DFT results

1. (100) tetragonal CuBiOTe surface (P4/nmm, No. 129), film thickness 8.0 Å: DFT-PBEsol mean distance to the nearest neighbour 2.329 Å, distance between the film's outermost nuclei 6.167 Å, shortest distance between two atoms 2.117 Å
2. (001) orthorhombic calcium chloride surface (Pnnm, No. 58), film thickness 8.2 Å: rSCAN (remark: doubtful: it includes the strain energy of another functional's geometry) surface energy 0.42 J/m2
3. rhombohedral GeSb$_{2}$Se$_{2}$Te$_{2}$ (R3m, No. 160), ultrathin sheet, 1-layer slab: DFT-r2SCAN (remark: doubtful) ionization energy 5.31 eV
4. rhombohedral antimony(III) telluride (R$\bar{3}$m, No. 166), ultrathin sheet, 1-layer slab: CHGNet 0.3.0+D3(BJ) (machine-learned potential) cleavage energy 0.38 J/m2
5. (001) monoclinic AgCuF$_{4}$ surface (P2$_{1}$/c, No. 14), film thickness 11.4 Å: DFT-PBE surface energy 0.11 J/m2
6. InGaS2 (R3m), sheet, 4 layers: r2SCAN+D3(BJ) (remark: doubtful) ionization energy 5.14 eV
7. (101) tetragonal Sc$_{2}$Co surface (I4/mcm, No. 140), film thickness 6.3 Å: DFT-PBE computed band gap 0.00 eV
8. AgHf2N3 (R-3m), (11-20) surface, 6.5 Å film: DFT-PBEsol ionization energy 4.43 eV
9. monoclinic Cd$_{3}$Ga$_{2}$O$_{6}$ (Cm, No. 8), V$_{\mathrm{O}}^{0}$ defect (site 2 of 6), vs. pure elements, 33 atoms/cell: DFT-PBEsol defect formation energy 1.75 eV
10. rhombohedral bismuth(III) telluride (R$\bar{3}$m, No. 166), ultrathin sheet, 1-layer slab: PBE+D3 computed band gap 1.02 eV; vs expt.: Bi2Te3 (R-3m): band gap = 0.1 eV (film, 2 layers, Scanning tunnelling spectroscopy)
11. TiVO4 (Cmmm), (010) surface, 6.6 Å film: DFT-PBE mean distance to the nearest neighbour 1.847 Å, distance between the film's outermost nuclei 5.889 Å, shortest distance between two atoms 1.778 Å
12. Zn4ZrP2As2 (P4/mmm): DFT-PBEsol bulk modulus 85 GPa
13. ilmenite CdSnO3 (R-3), (0001) surface, 15.0 Å film: MACE-MPA-0 (machine-learned potential) surface energy 0.63 J/m2
14. (11$\bar{2}$0) rhombohedral VWCN surface (R3m, No. 160), film thickness 7.6 Å: DFT-PBE work function 4.20 eV
15. rhombohedral GeSiC$_{2}$ (R3m, No. 160): DFT-PBE energy of formation 0.30 eV/atom
16. paraelectric antimony sulfide iodide: rev-vdW-DF2 computed widest gap near the Fermi level 1.505 eV, computed gap between filled and empty levels 1.505 eV; vs expt.: band gap = 1.89 eV (paraelectric orthorhombic Pnma, single crystal, 300 K, optical absorption spectroscopy)
17. Ga3SeS2 (C2/m): SevenNet-l3i5+D3(BJ) (machine-learned potential) (remark: without LO-TO splitting) top optical phonon 321 cm-1
18. monoclinic SnGeBi$_{3}$SbTe$_{8}$ (Cm, No. 8): PBE+D3(BJ) energy of mixing from SnGeBi4Te8 and SnGeSb4Te8 in the Cm structure 0.808 meV/atom
19. rhombohedral CuGaSTe (R3m, No. 160): DFT-PBEsol computed gap between filled and empty levels 0.000 eV
20. (11$\bar{2}$0) rhombohedral CdHgSSe surface (R3m, No. 160), film thickness 4.2 Å: DFT-PBEsol ionization energy 5.62 eV
21. (101) tetragonal lithium magnesium nitride surface (P4$_{2}$/mmc, No. 131), film thickness 11.5 Å: HSE06@PBE ionization energy 4.05 eV
22. Mg2Cl3Br (P-6m2), (11-20) surface, 8.6 Å film: HSE03 computed band gap 4.13 eV
23. rhombohedral MgZnO$_{2}$ (R3m, No. 160): PBE+D3 volume 12.2 Å³/atom
24. trigonal vanadium diselenide (P$\bar{3}$m1, No. 164): DFT-PBEsol net moment 0.12 μB/atom